- tetragonal Rh2CoSi [I4/mmm, tetragonal]: MVS computed band-gap energy 0.00 eV
- rhombohedral SrB2PbSe6 [R-3, rhombohedral]: LAK (remark: doubtful: it includes the strain energy of another functional's geometry) formation enthalpy -0.50 eV/atom
- rhombohedral In2Sn5 [R-3m, rhombohedral]: GGA-PBEsol (remark: doubtful) mean density of states in a window of roughly ±0.2 eV centred on EF 0.457 states/eV per atom
- cubic BaCrF6 [Fm-3m, cubic], spiral order, spins rotating in 120° steps: HSE06 net spin moment 0.00 μ_B/atom
- trigonal ordered SnSe1.25Te0.75 [P3m1, trigonal], in the unit cell of W4Se5Te3: rev-vdW-DF2 mean density of states in a window of roughly ±0.4 eV centred on EF 0.596 states/eV per atom
- TiCoPtAl [F-43m], +1.2% uniaxial strain along [001]: r2SCAN+rVV10 cell volume per atom 13.9 Å^3/atom
- trigonal Ta2WVTe8 [P3m1, trigonal], ε_biax = +0.8% in the (0001) plane: r2SCAN+rVV10 lattice strain perpendicular to the (0001) planes -0.500 %
- orthorhombic lithium orthotantalate [Pmn21, orthorhombic]: HSE06 cell volume per atom 11.3 Å^3/atom [observed: Li3TaO4 (C2/c): volume = 9.39 Å³/atom (diffraction)]
- SnGeSe2 [Pmmm]: r²SCAN energy difference ΔE with respect to the C2/m ordered configuration 24.01 meV atom⁻¹
- AlB2-type hafnium diboride: HSE06 mean density of states in a window of roughly ±0.2 eV centred on EF 0.082 states/eV per atom
- tetragonal CsMnSb [P4/nmm, tetragonal]: GGA-PBEsol formation enthalpy -0.16 eV/atom
- monoclinic C2Br3N [P21/c, monoclinic], under 1.5 GPa pressure: rVV10 computed band-gap energy 2.71 eV